Simulation summary

compound & space group & case & expt. & method & remark & result \\
\hline
Ag2 La1 Li1 P2 & P3̄m1 & - & - & MACE-MPA-0 (machine-learned potential) & - & C44 32.61 GPa; Poisson's ratio from the Hill-averaged bulk and shear moduli 0.315; longitudinal sound velocity v_l (polycrystalline) 4.403 km/s; speed of sound (shear waves, polycrystal) 2.290 km/s; Θ_D (elastic) 286.2 K \\
Cl2 I1 Rb1 & R3̄m & - & - & SG4 & - & relative permittivity ε_r (electronic contribution, averaged over directions) 3.318; directionally averaged long-wavelength refractive index 1.821; refractive index difference n_e − n_o 0.471 \\
Mo2 P4 Ta1 Zr1 & Pmm2 & - & - & HSE06 & - & bulk modulus B_0 205 GPa \\
bcc Au & - & - & Au (Fm-3m): volume = 16.96 Å³/atom (diffraction) & PBEsol & - & volume 17.0 A^3/atom \\
Al1 C4 Cu1 N4 & P4̄3m & - & - & TPSS & - & volume 20.2 A^3/atom \\
tetragonal YSi₂ & - & +1.5% uniaxial strain along [100] & - & r2SCAN & - & DOS near E_F (about ±0.2 eV) 0.418 states/eV per atom; ΔE vs. the undeformed cell 1.049 meV atom⁻¹; axial stress under uniaxial loading (tensile positive) 1.024 GPa \\
Ag1 Hf4 Pt1 & P4/mmm & - & - & PBEsol & - & volume 19.4 A^3/atom \\
Ag2 Na2 Se4 Ti1 & C222 & - & - & PBEsol & doubtful & relative permittivity ε_r (electronic contribution, averaged over directions) 6.657; directionally averaged long-wavelength refractive index 2.580 \\
Ni2 Pd1 Sn1 & P4/mmm & - & - & r2SCAN & - & bulk modulus B_0 179 GPa \\
Cl8 Hf1 Th1 & I4̄m2 & +1.5% biaxial strain in the (110) plane & - & PET-OMat-S (machine-learned potential) & - & ΔE vs. the undeformed cell 1.606 meV atom⁻¹; direction-averaged in-plane stress σ_ip (positive for tension) 0.637 GPa \\
Ca1 Pt2 Sn1 V1 & I4̄m2 & - & - & HSE06 & - & bulk modulus B_0 124 GPa \\
Cu1 Ni1 O2 & C2/m & +0.5% biaxial strain in the (001) plane & - & r2SCAN & doubtful & net magnetization 0.25 Bohr magnetons per atom \\